Simulation summary

1. orthorhombic La2PdPtGe4 (#38), 1 + 1 superlattice: MACE-MPA-0 (machine-learned potential) ΔHf -0.90 eV per atom
2. Mg2Ga2S5, ultrathin sheet, two layers, parallel, S over a deeper S: HSE06+D3 lattice constant a 3.686 Å, mean nearest-neighbour (NN) spacing 2.336 Å, thickness between the outermost atoms 27.29 Å, spacing d between monolayer centers in the bilayer 15.28 Å
3. orthorhombic Co4Pt2Cu3Ni3 (#25), 1 + 1 superlattice: PBEsol ΔHf 0.04 eV per atom
4. tetragonal TiMnCo4Sn2 (#123), 1 + 1 superlattice: LDA density of electronic states g(E) within roughly 0.4 eV on either side of the Fermi level 0.722 states/eV per atom, spin polarization ratio near the Fermi energy -3.96 %, highest spin moment of any atom 3.304 μB
5. rutile NbO2 (#136): LDA volume per atom 11.5 Å³ per atom [experimental value: NbO2 (I41/a): volume = 11.72 Å³/atom (diffraction)]
6. orthorhombic Ti2TaWMo2Co2 (#25), 1 + 1 superlattice: PBEsol density of electronic states g(E) within roughly 0.4 eV on either side of the Fermi level 1.057 states/eV per atom, spin polarization ratio near the Fermi energy 4.51 %, highest spin moment of any atom 0.760 μB
7. monoclinic KGdSeS (#10): MACE-MPA-0 (machine-learned potential) volume per atom 28.7 Å³ per atom
8. monoclinic Hf2CoPt (#11): N12 density of electronic states g(E) within roughly 0.4 eV on either side of the Fermi level 0.706 states/eV per atom
9. orthorhombic ordered Cd0.5Hg0.5SnSe (#51), 2 + 2 superlattice: HSE06 (remark: doubtful: it includes the strain energy of another functional's geometry) ΔHf -0.22 eV per atom
10. orthorhombic ordered Sc2ZnSe0.5S0.5 (#38), 1 + 1 superlattice: PBEsol density of electronic states g(E) within roughly 0.4 eV on either side of the Fermi level 0.642 states/eV per atom
11. monoclinic Cd3Zn3SeSTe4 (#6), 1 + 1 superlattice: r2SCAN hole effective mass (harmonic mean over directions) 0.242 m0
12. D022 NbAl3: PBEsol volume per atom 15.7 Å³ per atom